Q: What does PBEsol give for the (001) cubic CoAsTe surface (P2<sub>1</sub>3) (d<sub>slab</sub> = 5.9 Å)?
A: The VBM depth below vacuum is 4.66 eV.

Q: What does PBEsol+SOC give for a film with its surfaces parallel to the (010) planes of LuYO<sub>4</sub> (~7 Å thick, indexed on the ordered crystal's axes)?
A: The VBM depth below vacuum is 4.24 eV.

Task: estimate the r2SCAN result for the (010) surface of Sc2InN3 (Pmmn) (4.5 Å film).
Answer: VBM depth below vacuum 3.94 eV

Task: estimate the PBEsol+D3(BJ) result for the (010) surface of MgCd3SSe3 (Cm) (4.2 Å film).
Answer: VBM depth below vacuum 6.12 eV

Task: estimate the r2SCAN+rVV10 result for the (110) surface of LiMnF4 (P21/c) (8.5 Å film).
Answer: VBM depth below vacuum 7.17 eV

Task: estimate the r2SCAN result for the (110) tetragonal SrSiAs<sub>2</sub> surface (I-42d) (d<sub>slab</sub> = 12.6 Å).
Answer: VBM depth below vacuum 4.24 eV

Q: What does HSE06 give for the (100) tetragonal Zn<sub>5</sub>S<sub>4</sub>Se surface (I-4m2) (d<sub>slab</sub> = 3.8 Å)?
A: The VBM depth below vacuum is 6.53 eV.

Q: What does r2SCAN give for neutral Pd<sub>Fe</sub> in a sheet of FePd<sub>2</sub>O<sub>6</sub> (36-atom supercell) (remark: doubtful: the cells may differ in a second way, such as a distortion that only some of them made, so their differences needn't come from the stated change)?
A: The VBM depth below vacuum is 7.41 eV.

Q: What does r2SCAN+rVV10 give for the (100) orthorhombic Cu<sub>2</sub>GeS<sub>2</sub>Te surface (Imm2) (d<sub>slab</sub> = 7.8 Å)?
A: The VBM depth below vacuum is 5.12 eV.

Task: estimate the PBEsol result for the (001) orthorhombic RbInPo surface (Cmcm) (d<sub>slab</sub> = 8.3 Å).
Answer: VBM depth below vacuum 3.58 eV

Task: estimate the r2SCAN+D3(BJ)-ATM result for the (010) surface of CaTa2O6 (C2/m) (7.6 Å film).
Answer: VBM depth below vacuum 6.77 eV

Task: estimate the HSEsol+SOC result for the (010) monoclinic LaBiO<sub>2</sub>Se surface (P2<sub>1</sub>/m) (d<sub>slab</sub> = 8.1 Å).
Answer: VBM depth below vacuum 4.83 eV

Q: What does PBEsol give for the (010) surface of CaBiO3 (P21/c) (6.0 Å film)?
A: The VBM depth below vacuum is 5.62 eV.

Task: estimate the HSE06 result for the (110) cubic Ba<sub>2</sub>FeBiO<sub>6</sub> surface (Fm-3m) (d<sub>slab</sub> = 8.7 Å) (remark: not the ground state).
Answer: VBM depth below vacuum 5.76 eV

Task: estimate the LDA result for a sheet of TeSe2 (R-3m) (3 layers).
Answer: VBM depth below vacuum 5.55 eV

Q: What does PBEsol give for the (100) monoclinic zirconium disulfide surface (P2<sub>1</sub>/m) (d<sub>slab</sub> = 19.2 Å)?
A: The VBM depth below vacuum is 5.96 eV.
As measured, ZrS2 (P-3m1) has an ionisation energy of 6.9 eV (single crystal, (001) face, photoemission threshold).

Task: estimate the r2SCAN result for the (001) monoclinic Ba<sub>2</sub>NbN<sub>3</sub> surface (C2/c) (d<sub>slab</sub> = 13.1 Å).
Answer: VBM depth below vacuum 3.66 eV

Q: What does r2SCAN give for the (100) surface of Cs2PdI2Cl4 (I4/mmm) (12.1 Å film)?
A: The VBM depth below vacuum is 6.61 eV.

Q: What does HSE06 give for the (100) tetragonal Sn<sub>5</sub>SSe<sub>4</sub> surface (I4/mmm) (d<sub>slab</sub> = 8.4 Å)?
A: The VBM depth below vacuum is 4.89 eV.

Task: estimate the vdW-DF-cx result for the (010) orthorhombic scandium(III) telluride surface (Immm) (d<sub>slab</sub> = 14.4 Å).
Answer: VBM depth below vacuum 4.86 eV

Q: What does LDA give for a sheet of Ge2O3?
A: The VBM depth below vacuum is 6.15 eV.

Task: estimate the r2SCAN result for the (110) monoclinic CaTi<sub>2</sub>WO<sub>8</sub> surface (C2/m) (d<sub>slab</sub> = 14.1 Å).
Answer: VBM depth below vacuum 7.85 eV

Task: estimate the PBEsol result for the (110) tetragonal RbScO<sub>2</sub> surface (I-42d) (d<sub>slab</sub> = 8.4 Å).
Answer: VBM depth below vacuum 4.29 eV

Task: estimate the r2SCAN result for the (11-20) trigonal Ba<sub>2</sub>SnTe<sub>3</sub> surface (P-3m1) (d<sub>slab</sub> = 4.8 Å).
Answer: VBM depth below vacuum 4.22 eV

Task: estimate the r2SCAN+D3(BJ) result for a 2D sheet of monoclinic BiSb<sub>2</sub>GaTe<sub>6</sub> (Cm) (layer number N = 1).
Answer: VBM depth below vacuum 4.99 eV

Q: What does r2SCAN give for the (11-20) rhombohedral PbCdSTe surface (R3m) (d<sub>slab</sub> = 4.2 Å)?
A: The VBM depth below vacuum is 5.33 eV.

Q: What does HSEsol give for the (110) cubic Rb<sub>2</sub>NaNiF<sub>6</sub> surface (Fm-3m) (d<sub>slab</sub> = 5.9 Å) (remark: doubtful: this k-mesh is coarse for a metal)?
A: The VBM depth below vacuum is 7.99 eV.

Task: estimate the SCAN+rVV10 result for the (110) surface of Ca3SnSe4 (P4/mmm) (8.8 Å film).
Answer: VBM depth below vacuum 4.11 eV

Q: What does HSEsol give for the (001) monoclinic RbZnI<sub>3</sub> surface (C2/m) (d<sub>slab</sub> = 5.8 Å)?
A: The VBM depth below vacuum is 6.76 eV.

Q: What does rSCAN give for the (0001) surface of alpha-Ga2O3 (R-3c) (4.5 Å film)?
A: The VBM depth below vacuum is 6.38 eV.

Q: What does HSE06 give for the (11-20) surface of NaNiO6I (P312) (7.4 Å film)?
A: The VBM depth below vacuum is 8.61 eV.

Task: estimate the LDA result for the (010) monoclinic NaSnF<sub>2</sub>Br surface (P2<sub>1</sub>/m) (d<sub>slab</sub> = 4.0 Å).
Answer: VBM depth below vacuum 6.25 eV